First-principles data

rhombohedral Ge<sub>2</sub>AsTe (space group R-3m); r²SCAN+rVV10; volume 22.2 Å³/atom
monoclinic titanium tantalum tungsten nitride (Ti<sub>2</sub>Ta<sub>2</sub>WN<sub>6</sub>) (space group C2/m); GGA-PBEsol; volume 10.3 Å³/atom
monoclinic HfP<sub>2</sub>O<sub>7</sub> (space group P2<sub>1</sub>/c); r²SCAN; volume 14.8 Å³/atom
orthorhombic zinc iron gallium oxide (ZnFeGaO<sub>4</sub>) (space group Imma); r²SCAN+U; volume 10.6 Å³/atom
orthorhombic Ge<sub>2</sub>As<sub>2</sub>Se (space group Cmc2<sub>1</sub>); r²SCAN+rVV10; volume 24.2 Å³/atom
rhombohedral Ti<sub>4</sub>Ta<sub>3</sub>C<sub>4</sub>N<sub>3</sub> (space group R-3m); r²SCAN; volume 10.3 Å³/atom
LiCaMg4Pd (space group Cmcm); GGA-PBEsol; volume 22.0 Å³/atom
tetragonal Li<sub>3</sub>CaLaAu<sub>2</sub>Te<sub>2</sub> (space group P4/nmm); r²SCAN; volume 22.9 Å³/atom
Ti2ONF2 (space group P4/mmm); r²SCAN; volume 10.7 Å³/atom
orthorhombic tantalum vanadium oxide (TaVO<sub>5</sub>) (space group Pnma); r²SCAN+D4; volume 16.4 Å³/atom; vs experiment: volume 16.19 Å³/atom (diffraction)
orthorhombic cesium yttrium manganese selenide (CsYMnSe<sub>3</sub>) (space group Cmcm); r²SCAN+rVV10; volume 30.3 Å³/atom
Sc3MgRu4 (space group Im-3m); r²SCAN; volume 15.9 Å³/atom
Be3SiAs2Te2 (space group P-4m2); r²SCAN; volume 20.7 Å³/atom
δ-WN (space group P-6m2), no spin; r²SCAN; volume 10.2 Å³/atom; vs experiment: WN (P-6m2): volume 10.23 Å³/atom (diffraction)
TiNb2SbTe6 (space group Fmm2); r²SCAN; volume 24.2 Å³/atom
orthorhombic LaBe<sub>2</sub>B<sub>2</sub>O<sub>6</sub>F (space group Pmn2<sub>1</sub>); r²SCAN+rVV10; volume 8.6 Å³/atom
rhombohedral potassium lutetium magnesium sulfide (KLuMg<sub>6</sub>S<sub>8</sub>) (space group R-3m); r²SCAN; volume 23.3 Å³/atom
hexagonal Y<sub>2</sub>O<sub>2</sub>S; HSE; volume 16.3 Å³/atom
orthorhombic intermetallic RuBe<sub>3</sub> (space group Pmma); r²SCAN; volume 9.3 Å³/atom
Th3SnO8 (space group Pca21); HSE; volume 13.9 Å³/atom
tetragonal intermetallic AcCd<sub>2</sub>Zn<sub>2</sub> (space group I4/mmm); r²SCAN; volume 23.5 Å³/atom
monoclinic calcium cobalt oxide (CaCo<sub>6</sub>O<sub>12</sub>) (space group C2/c); r²SCAN+U; volume 11.4 Å³/atom
orthorhombic intermetallic MgIn<sub>5</sub>Ga (space group Pbcm); r²SCAN; volume 24.4 Å³/atom
monoclinic palladium tin oxide (Pd<sub>3</sub>SnO<sub>8</sub>) (space group P2<sub>1</sub>/c); r²SCANh; volume 10.7 Å³/atom